DFT results

AgSn2 (R-3m) was studied in DFT-r2SCAN, where its V/N equals 25.6 Å^3/atom.

orthorhombic potassium plumbate (Cmc2₁) was studied in optPBE-vdW, where its V/N equals 19.2 Å^3/atom. When K2PbO3 (P63/mcm) is measured, the volume is 15.87 Å³/atom (diffraction).

trigonal vanadium nitride V₆N (P3̄1m) was studied in SCAN, where its V/N equals 12.3 Å^3/atom.

Within DFT-PBEsol, cubic strontium titanium lead oxide Sr₂TiPbO₆ (Fm3̄m) is found to have a V/N of 13.3 Å^3/atom.

monoclinic Ga₄Al₂N₄SbP (Cm) (+1.5% biaxial strain in the (100) plane) was studied in r²SCAN+SOC, where its V/N equals 15.0 Å^3/atom.

Within DFT-r2SCAN, Cd2Hg2S3Te (Pm) is found to have a V/N of 27.9 Å^3/atom.

orthorhombic LiSb₃O₄Cl₂ (Amm2) (+3% biaxial strain in the (100) plane) was studied in r²SCAN+rVV10, where its V/N equals 17.1 Å^3/atom.

monoclinic GaAlInBP₄ (Pm) was studied in GFN1-xTB (tight binding), where its V/N equals 20.0 Å^3/atom.

MoCo8 (I4/mmm) was studied in DFT-r2SCAN, where its V/N equals 11.3 Å^3/atom.

rhombohedral Ga₃Al₂As₄Sb (R3m) was studied in r²SCAN+SOC, where its V/N equals 24.0 Å^3/atom.

rhombohedral vanadium diboride (R3̄m) was studied in mBEEF, where its V/N equals 8.2 Å^3/atom. Experimentally, VB2 (P6/mmm) has a volume of 7.82 Å³/atom (diffraction).

Within DFT (LDA), TaW2Mo (Immm) (at 16 GPa) is found to have a V/N of 14.9 Å^3/atom.

tetragonal zinc indium zirconium nitride ZnIn₂ZrN₄ (I4̄) was studied in DFT-PBEsol, where its V/N equals 14.4 Å^3/atom.

Within HISS, tetragonal magnesium silver aluminum selenide Mg₂AgAlSe₄ (I4̄2m) (+0.8% biaxial strain in the (001) plane) is found to have a V/N of 25.5 Å^3/atom.

Within DFT (LDA), orthorhombic tin magnesium oxide Sn₃MgO₄ (Amm2) is found to have a V/N of 16.9 Å^3/atom.

Within MACE-MPA-0 (machine-learned potential), ZrTi2Al2 (P4/mbm) is found to have a V/N of 17.6 Å^3/atom.

Within r²SCAN+SOC, orthorhombic zirconium palladium silicide Zr₂PdSi₂ (Immm) is found to have a V/N of 17.0 Å^3/atom.

Within DFT (LDA), Cu3Au-type Pt₃In is found to have a V/N of 15.6 Å^3/atom. Experimentally, Pt3In (Pm-3m) has a volume of 15.86 Å³/atom (diffraction).

PbGe2Si5 (Cm) was studied in DFT (LDA), where its V/N equals 21.8 Å^3/atom.

Within DFT-r2SCAN, trigonal mercury bismuth phosphide HgBiP (P3m1) is found to have a V/N of 27.6 Å^3/atom.

Within PET-OMat-S (machine-learned potential), LiHgBiF6 (P3) (+1% uniaxial strain along [0001]) is found to have a V/N of 13.0 Å^3/atom.

orthorhombic lanthanum copper zinc silicide La₂CuZnSi₂ (Amm2) was studied in BEEF-vdW, where its V/N equals 22.3 Å^3/atom.

Within OFR2, monoclinic Pb₄AsSbBr₂ (P2/m) is found to have a V/N of 31.3 Å^3/atom.

triclinic KGaSnSeS₃ (P1) was studied in SevenNet-l3i5 (machine-learned potential), where its V/N equals 30.5 Å^3/atom.